DFT results

Q: What does r2SCAN give for NiCd (P-6m2)?
A: The DOS at the Fermi level is 0.728 states/eV per atom.

Q: What does MACE-MPA-0 (machine-learned potential) give for BiGaSe2Te (R3m) (remark: doubtful: it includes the strain energy of another functional's geometry)?
A: The ΔE$_f$ is -0.3 eV atom⁻¹.

Task: estimate the PBEsol result for Sn$_2$Cu$_2$AuAg$_3$ (#6).
Answer: density of states within about 0.2 eV of the Fermi energy 0.266 states/eV per atom

Task: estimate the PBE result for B2 AgSc (#221).
Answer: V/N 20 Å³/atom
When it is measured, the volume is 19.86 Å³/atom (diffraction).

Task: estimate the PBE result for InScN$_2$ (#166) (uniaxially strained by -1.5% along [0001]).
Answer: a 3.282 Å, c 31.31 Å, density ρ 6.406 g/cm³, mean nearest-neighbour (NN) spacing 2.287 Å, minimum distance from In to its nearest neighbors 2.329 Å and longest center-to-vertex distance in the In coordination polyhedron 2.333 Å

Task: estimate the PBE result for α-quartz SiO2 (P3221).
Answer: incompressibility 31 GPa
When it is measured, the bulk modulus is 37.4 GPa (quartz).

Q: What does r2SCAN give for GaAl3N4 (Pm) (+2% biaxial strain in the (010) plane)?
A: The V/N is 11 Å³/atom.

Q: What does rSCAN give for hematite (Fe$_2$O$_3$) (+1.5% (0001) biaxial strain)?
A: The net spin moment is 0.0 μB/atom.
In experiments on unstrained Fe2O3 (α (hematite), R-3c), the saturation moment per atom is 0.002 μB (in a saturating field, along perpendicular to [111], weak ferromagnetic moment of canted antiferromagnet).